Calculations on In3Al2N4Sb (Imm2) with r²SCAN yield a lowest optical phonon at the zone centre (negative if imaginary) of 38.25 cm⁻¹.
With GGA-PBEsol, we obtain for MgCr2O5 (Cmcm) a volume of 12.3 Å³ per atom.
Calculations on YFe2GeSi (I4mm) (+0.75% biaxial strain in the (001) plane) with GGA-PBEsol yield a magnetic moment of 0.00 μB per atom.
With HSE, we obtain for Pb2SnSTe2 (P-3m1) a calculated band gap of 0.62 eV.
With GAM, we obtain for MoPt3 (P6_3/mmc) a density of states within about 0.4 eV of the Fermi level of 0.947 states/eV per atom.
With GGA-PBEsol, we obtain for InAl4N5 (I-4m2) an elastic Debye temperature of 703.7 K.
With r²SCAN, we obtain for Na3TiCo2O6 (C2/m) a density of 4.423 g/cm³, a mean distance to the nearest neighbour of 2.078 Å, a lattice constant a of 5.238 Å, a lattice constant b of 8.899 Å, a lattice constant c of 5.602 Å and a β of the conventional cell of 108.0 °.
When SrTaNO2 (alloy, I4/mcm) is measured, the static permittivity is 80 (film, capacitance). Calculations on SrTaNO2 (P4mm) with r2SCAN+D3(BJ)-ATM yield a static dielectric constant of 34.9.
With GGA-PBEsol, we obtain for K2TeBr3Cl3 (Cm) (remark: doubtful) an electron effective mass of 0.68 electron masses.
With SevenNet-l3i5 (machine-learned potential), we obtain for ScCuSnS3 (P21/m) a lowest optical phonon at the zone centre (negative if imaginary) of 42.36 cm⁻¹.
With rVV10, we obtain for NaTaOCl4 (C2) (remark: doubtful) a lowest optical phonon at the zone centre (negative if imaginary) of 18.26 cm⁻¹.
With GGA-PBEsol, we obtain for Y2CS (R3m) (-0.75% isotropic strain within the (11-20) plane) an energy relative to the unstrained cell of 1.729 meV/atom and a mean in-plane stress, positive in tension of -1.822 GPa.